| crystal | space group | case | functional | remark | result | measured |
|---|---|---|---|---|---|---|
| TeOSe | P21/m | - | r2SCAN+D3(BJ) | - | calculated widest gap in the density of states around E_F 1.540 eV; calculated HOMO-LUMO gap 1.540 eV | - |
| Ba3OS2 | P-3m1 | neutral S self-interstitial, 24-atom supercell | GW (G0W0 from r2SCAN) | - | calculated widest gap in the density of states around E_F 3.395 eV; calculated HOMO-LUMO gap 3.395 eV | - |
| orthorhombic barium silicide | - | F-for-Si substitution (site 1 of 3), 6.25% F doping | HSE06 hybrid DFT | doubtful: the cells may differ in a second way, such as a distortion that only some of them made, so their differences needn't come from the stated change | calculated widest gap in the density of states around E_F 0.506 eV; calculated HOMO-LUMO gap 0.000 eV | undoped BaSi2 (Pnma): band gap = 1.24 eV (diffuse reflectance) |
| LaPO4 | P21/c | F substituting for O (site 2 of 4), 1 in 16 | HISS | - | calculated widest gap in the density of states around E_F 6.131 eV; calculated HOMO-LUMO gap 1.901 eV; cell spin magnetic moment 1 μ_B; largest local magnetic moment (spin contribution) 0.218 μ_B | undoped LaPO4 (P21/c): band gap = 8.7 eV |
| Rb2N3I | P4/mbm | - | r2SCAN+D3(BJ)-ATM | - | calculated widest gap in the density of states around E_F 4.734 eV; calculated HOMO-LUMO gap 4.734 eV | - |
| CdZn4S4Se | I-4m2 | - | optPBE-vdW | - | calculated widest gap in the density of states around E_F 1.580 eV; calculated HOMO-LUMO gap 1.580 eV | - |
| In3Al3PAs5 | Pm | Te-for-As substitution (site 3 of 5), on 1 of 10 sublattice sites | DFT (PBEsol) | - | calculated widest gap in the density of states around E_F 0.523 eV; calculated HOMO-LUMO gap 0.000 eV | - |
| Rb2PoBr6 | Fm-3m | In-for-Po substitution, on 1 of 4 sublattice sites | DD-RSH-CAM | - | calculated widest gap in the density of states around E_F 3.450 eV; largest local magnetic moment (spin contribution) 0.108 μ_B | - |